Simulation summary

δ′-niobium(III) nitride (space group No. 194), pressurized to 12 GPa by PET-MAD-S 1.6 (machine-learned potential) → volume 10.2 Å^3/atom; vs experiment: NbN (P63/mmc) at ambient pressure: volume 10.55 Å³/atom (diffraction)
B1 sodium bromide, pressurized to 2 GPa by PBEsol+D3(BJ) → volume 23.0 Å^3/atom; vs experiment: NaBr (Fm-3m) at ambient pressure: volume 26.65 Å³/atom (305 K, diffraction)
ZrMo2 Laves phase, (001) plane strained biaxially by +2.4% by r²SCAN → volume 18.6 Å^3/atom; vs experiment: unstrained ZrMo2 (Fd-3m): volume 18.20 Å³/atom (diffraction)
WVC2 (space group No. 115) by r²SCAN → volume 12.1 Å^3/atom